Q: What does DFT (r2SCAN) give for a sheet of Sb2Te3?
A: The calculated bandgap energy is 0.89 eV.

Task: estimate the DFT (PBE) result for orthorhombic HfAl2SrO6 (Imm2, #44).
Answer: ΔEf -2.99 eV atom⁻¹

Q: What does TPSS give for Ni5Ge3 (C2/c) (+2% uniaxial strain along [001])?
A: The near-Fermi-level density of states (DOS, window half-width ≈ 0.4 eV) is 0.536 states/eV per atom, the total energy per atom referenced to zero strain is 2.521 meV atom⁻¹ and the longitudinal stress in uniaxial tension (+) or compression (−) is 3.309 GPa.

Task: estimate the r2SCAN+D3(BJ) result for trigonal ZrHf2S5Se (P3m1, #156) (-0.75% biaxial strain in the (0001) plane).
Answer: a-axis lattice constant 3.630 angstrom, length of lattice vector c 17.79 angstrom, theoretical density 5.625 g/cm^3, average distance from each atom to its closest neighbor 2.552 angstrom, minimum distance from S to its nearest neighbors 2.523 angstrom and maximum first-shell bond length around sulfur 2.554 angstrom

Task: estimate the vdW-DF2 result for WMoO2S2 (P-6m2).
Answer: single-crystal elastic constant C33 59.05 GPa and single-crystal elastic constant C44 3.57 GPa

Q: What does DFT (PBEsol) give for monoclinic Mo4W3Al (P2, #3) (+3.6% shear strain between [010] and [100])?
A: The calculated bandgap energy is 0.00 eV.

Q: What does SevenNet-0 (machine-learned potential) give for trigonal ordered HgSe0.5Te0.5 (P3m1, #156)?
A: The V/N is 34.0 Å³/atom.

Q: What does DFT (PBEsol) give for tetragonal Cd3SSe2 (I4/mmm, #139)?
A: The V/N is 21.6 Å³/atom.

Q: What does DFT (LDA) give for trigonal ZrSe2 (P-3m1, #164) (at 2 GPa) (remark: doubtful)?
A: The near-Fermi-level density of states (DOS, window half-width ≈ 0.2 eV) is 0.137 states/eV per atom.

Task: estimate the PET-OMat-S (machine-learned potential) result for monoclinic Ni3IrSi4 (Pm, #6).
Answer: V/N 12.8 Å³/atom

Task: estimate the r2SCAN+D3(BJ) result for trigonal ordered SnS0.6Se1.4 (P3m1, #156) (-1.5% biaxial strain in the (0001) plane).
Answer: total energy per atom referenced to zero strain 5.277 meV atom⁻¹ and average in-plane stress (σxx + σyy)/2 (tensile > 0) -2.239 GPa

Q: What does optB88-vdW give for triclinic MnCuO2 (P-1, #2) (+4.5% biaxial strain in the (001) plane)?
A: The net magnetization is 0.00 Bohr magnetons per atom.

Q: What does DFT (PBEsol) give for trigonal Si2C (P3m1, #156) (at 4 GPa)?
A: The volumetric strain is -2.840 %.

Q: What does DFT (PBE) give for vacancy-ordered double perovskite SnCs2Cl6 (Fm-3m, #225)?
A: The V/N is 35.0 Å³/atom.
Experimentally, it has a volume of 30.78 Å³/atom (diffraction).

Task: estimate the PET-OMAD-S (machine-learned potential) result for wurtzite GaP (-1.2% uniaxial strain along [11-20]).
Answer: total energy per atom referenced to zero strain 1.148 meV atom⁻¹ and longitudinal stress in uniaxial tension (+) or compression (−) -1.511 GPa

Task: estimate the PBE+D3(BJ) result for VPtSe2Te2 (Pm).
Answer: maximum site-projected spin moment 1.185 Bohr magnetons

Q: What does DFT (PBE) give for cubic HfCu3RbSe4 (P-43m, #215) (remark: doubtful: it includes the strain energy of another functional's geometry)?
A: The ΔEf is -0.59 eV atom⁻¹.

Q: What does HSE06@PBE give for monoclinic Al2In2BAs5 (Cm, #8) (-1% biaxial strain in the (001) plane)?
A: The calculated direct gap Eg,dir is 1.071 eV.

Task: estimate the DFT (PBEsol) result for orthorhombic TaSi4C5 (Imm2, #44).
Answer: calculated bandgap energy 0.00 eV

Q: What does DFT (PBE) give for FeZnSSe (Cm)?
A: The minimum distance from S to its nearest neighbors is 2.302 angstrom and the maximum first-shell bond length around sulfur is 2.365 angstrom.

Task: estimate the PET-MAD-S 1.6 (machine-learned potential) result for AlGa2P2As (Imm2).
Answer: ΔEf -0.55 eV atom⁻¹

Task: estimate the DFT (LDA) result for monoclinic VCl2 (C2/m, #12) (-2% biaxial strain in the (001) plane).
Answer: calculated bandgap energy 0.99 eV

Task: estimate the DFT (LDA) result for tetragonal Au4Mn (I4/m, #87) (remark: doubtful: it relaxed to a cell whose proportions differ from the given one's by over 8%).
Answer: net magnetization 0.80 Bohr magnetons per atom
In experiments on Au4Mn (I4/m), the saturation moment per atom is 0.83 μB (macroscopic magnetization).

Task: estimate the DFT (r2SCAN) result for hexagonal CrNa8O6 (P63cm, #185).
Answer: maximum site-projected spin moment 1.860 Bohr magnetons